First-principles data

## monoclinic CaYCo4O7 (C2, monoclinic)
r²SCAN results
largest spin moment on one atom: 2.670 μB

## trigonal Ge2V2O5 (P-3m1, trigonal)
HSE06 results
largest spin moment on one atom: 1.161 μB

## monoclinic Co2OF2 (C2/m, monoclinic)
rev-vdW-DF2 results
largest spin moment on one atom: 2.591 μB

## orthorhombic La3CoO6 (Cmc21, orthorhombic)
PBE+U results
largest spin moment on one atom: 2.960 μB

## monoclinic Bi2Ti2Cr2O11 (C2/m, monoclinic)
PBE+U results
largest spin moment on one atom: 2.350 μB

## rhombohedral InFeO3 (R-3, rhombohedral)
revTPSS results
largest spin moment on one atom: 3.953 μB

## NiPSe3 (R3)
rev-vdW-DF2 results
largest spin moment on one atom: 0.890 μB

## La2MnSi3 (P6/mmm)
PBE results
largest spin moment on one atom: 2.990 μB

## hexagonal gadolinium oxide (P-3m1, trigonal), -4.5% strain along [1-100], no Poisson relaxation
PBEsol results
largest spin moment on one atom: 6.736 μB
energy relative to the unstrained cell: 23.22 meV/atom
uniaxial stress, positive in tension: -12.36 GPa

## Sr3Ti2RuO9 (P4/mmm)
HSE06 results
remark: doubtful: the run may have ended in a false, metastable or unconverged electronic or spin state
largest spin moment on one atom: 0.094 μB

## LiNbO3-type GaFeO3 (R3c)
SCAN results
remark: not the ground state
largest spin moment on one atom: 4.156 μB
lab value: GaFeO3 (Pna21): ordered moment = 3.9 μB (for Fe, Fe1 site)

## tetragonal Mn4TiSnO8 (I-4m2, tetragonal)
r²SCAN results
largest spin moment on one atom: 4.490 μB

## monoclinic TiMo2NbO8 (C2/m, monoclinic)
HSE03 results
remark: not the ground state
largest spin moment on one atom: 1.122 μB

## rhombohedral Fe6TeSe5 (R3, rhombohedral), at a pressure of 4 GPa
r²SCAN results
largest spin moment on one atom: 3.146 μB

## BaCa3Mn4F16 (Cm)
r²SCAN results
largest spin moment on one atom: 4.610 μB

## orthorhombic InVO3 (Pnma, orthorhombic), fixed InCrO3 cell
HSE06 results
largest spin moment on one atom: 1.517 μB

## orthorhombic CaCr2P2O10 (Fddd, orthorhombic)
PBE+U results
largest spin moment on one atom: 2.570 μB

## hexagonal Zn4InFeO7 (P63/mmc, hexagonal)
r²SCAN results
largest spin moment on one atom: 4.130 μB

## rhombohedral Sr3NiIrO6 (R-3c, rhombohedral)
PBE results
largest spin moment on one atom: 1.322 μB
lab value: ordered moment = 1.5 μB (rhombohedral chain structure (K4CdCl6-type), for Ni, 2 K, neutron powder diffraction)

## FeNiHf2O6 (R3)
PBEsol results
largest spin moment on one atom: 3.657 μB

## cubic NaCrSiO4 (P213, cubic)
r²SCAN results
largest spin moment on one atom: 2.780 μB

## orthorhombic FeGeSi (Ima2, orthorhombic), ferromagnetic (110) planes stacked antiferromagnetically
LDA results
largest spin moment on one atom: 0.000 μB

## orthorhombic YNiGa3 (Pnma, orthorhombic)
PBE results
largest spin moment on one atom: 0.000 μB

## CoMgCr4O8 (F-43m)
PBEsol results
remark: not the ground state
largest spin moment on one atom: 2.844 μB